Formula & Space group & System & Method & Remark & Result & experimental value \\
\hline
CsBH₄(001) slab & F4̄3m & 10.8 Å film & HSE06 & - & distance between the film's outermost nuclei 8.753 Å; shortest distance between two atoms 1.227 Å & - \\
TaB₂(100) slab & I4₁/amd & 9.5 Å film & BEEF-vdW & - & work function 5.24 eV & TaB2 (P6/mmm): work function = 4.06 eV (extrapolated to 0 K from linear high-temperature dependence) \\
Mg₂Ir₃Sb & - & (101̄0)-oriented film, about 8 Å thick (on the ordered crystal's own axes) & HSE06 & - & work function 4.20 eV & - \\
CsRbK2PdPtTe4 & P1 & - & HSE06 & - & computed band gap 1.31 eV & - \\
NaLa₂NbO₆ & R3 & neutral V_La (site 2 of 2), 30-atom cell & DD-r2SCANH & - & computed gap between filled and empty levels 3.006 eV; net spin moment of the cell 3 μB; largest spin moment on one atom 0.730 μB & - \\
Ti₃Rh & Cmcm & - & r2SCAN & - & formation energy -0.47 eV per atom & - \\
Mg₂GeO₄ & P3̄m1 & - & r2SCAN & - & elastic constant C33 343.4 GPa; elastic constant C44 69.32 GPa; Poisson's ratio (Hill average) 0.260; longitudinal speed of sound in a polycrystal 7.258 km/s; transverse speed of sound in a polycrystal 4.136 km/s; elastic Debye temperature 615.7 K & Mg2GeO4 (Pnma): transverse speed of sound = 4.22 km/s (polycrystal, 98.3% dense, 293 K, ultrasonic); Mg2GeO4 (olivine structure, Pnma): longitudinal speed of sound = 7.4 km/s (polycrystal, bulk density 3.97 g/cm3) \\
MgAg₅Zn & P4/mmm & - & SCAN & - & density of states within about 0.4 eV of the Fermi level 0.298 states/eV per atom & - \\
In₂GeS(110) slab & I4̄2d & 8.5 Å film & SCAN & - & electron affinity 3.93 eV & - \\
Y₄Au₄Si₃Ge & Cm & - & PET-OMAD-S (machine-learned potential) & - & formation energy -0.90 eV per atom & - \\
Y₄SnC₂Bi & P6̄m2 & - & MACE-MPA-0 (machine-learned potential) & - & shear modulus (Hill average) 39.75 GPa; Young's modulus (Hill average) 101.1 GPa; elastic constant C11 136.8 GPa; elastic constant C12 61.33 GPa; elastic constant C13 36.26 GPa; elastic constant C33 127.7 GPa & - \\
RuRhCoAl₃(112̄0) slab & P3m1 & 6.2 Å film & PBEsol & - & density of states within about 0.2 eV of the Fermi level 0.768 states/eV per atom & - \\
ScHfPtPd & F-43m & neutral Hf vacancy, 32-atom cell, from the pure elements & r2SCAN-L & doubtful: it includes the strain energy of another functional's geometry & formation energy 0.54 eV & - \\
Ag₂CuSbTe₄ & I4̄2m & Mg_Cu, 1 in 5 & r2SCAN+rVV10 & - & density of states within about 0.4 eV of the Fermi level 0.380 states/eV per atom & - \\
ordered Ta₂.₅Nb₁.₅N₃ & C2/m & - & PET-OMat-S (machine-learned potential) & - & formation energy -0.96 eV per atom & - \\
BaGaAlTe₄ & P4/nbm & - & r2SCAN & - & formation energy -1.02 eV per atom & - \\
InGa₂Sn(100) slab & P4/nmm & 7.4 Å film & PBEsol & doubtful & density of states within about 0.2 eV of the Fermi level 0.343 states/eV per atom & - \\
KAuO₂ & Cmcm & - & HSE06 & - & computed smallest direct gap 3.861 eV & - \\
Y₄Sc₂O₉ & P2₁/c & - & MACE-MPA-0+D3(BJ) (machine-learned potential) & - & formation energy -3.66 eV per atom & - \\
TaPO₅ & P4/nmm & neutral V_P, 28-atom cell & r2SCAN-L & - & net spin moment of the cell 5 μB & - \\
In₂SSe₂ & C2/m & two-dimensional structure, 1 layer & rVV10 & - & ionization energy 6.23 eV & - \\
Ga₂B₃P₅ & Imm2 & Sn_P (next to 1 B), 1 in 15 & SevenNet-l3i5 (machine-learned potential) & - & substitution energy 1.55 eV & - \\
GdCuGa₃(100) slab & I4mm & 8.2 Å film & HSE12 & - & density of states within about 0.2 eV of the Fermi level 0.299 states/eV per atom; spin polarisation near the Fermi level -14.67 %; largest spin moment on one atom 7.149 μB & - \\
In2AlAsSb2 & I-4m2 & neutral Al interstitial, 30-atom cell, from the pure elements & vdW-DF-C09 & doubtful: it includes the strain energy of another functional's geometry & formation energy 1.97 eV & - \\